Computed values

Task: estimate the DFT (LDA) result for Co₂AuSn (P4/mmm, tetragonal) (ε_biax = -2% in the (100) plane).
Answer: magnetic moment 0.27 μB/atom

Task: estimate the DFT (PBEsol) result for PtCo₄Pd (P3m1, trigonal) (cell parameters taken from FeCo₄Pd).
Answer: magnetic moment 1.18 μB/atom

Task: estimate the OFR2 result for chromium ditelluride (Pnnm, orthorhombic) ((001) in-plane biaxial strain of +1%, no out-of-plane cell relaxation) (remark: not the ground state).
Answer: magnetic moment 0.00 μB/atom
In experiments on unstrained CrTe2 (P-3m1), the saturation moment per atom is 0.5667 μB.

Task: estimate the r2SCAN+rVV10 result for V4SeTe7 (P3m1).
Answer: magnetic moment 0.33 μB/atom

Task: estimate the hybrid DFT (HSE06) result for ScNiO₃ (Pnma, orthorhombic) (ferromagnetic (010) planes stacked antiferromagnetically).
Answer: magnetic moment 0.00 μB/atom

Task: estimate the LDA+U result for NiCO₅ (P1, triclinic) (moments aligned in the same direction).
Answer: magnetic moment 0.29 μB/atom

Task: estimate the hybrid DFT (HSE06) result for lanthanum orthoferrite (Pnma, orthorhombic).
Answer: magnetic moment 1.00 μB/atom
Experimentally, LaFeO3 (Pnma) has a saturation moment per atom of 0.0088 μB (orthorhombic perovskite, single crystal, in a saturating field, weak ferromagnetic moment of canted antiferromagnet).

Q: What does DFT (r2SCAN) give for Cu₆SiO₈ (F4̄3m, cubic)?
A: The magnetic moment is 0.40 μB/atom.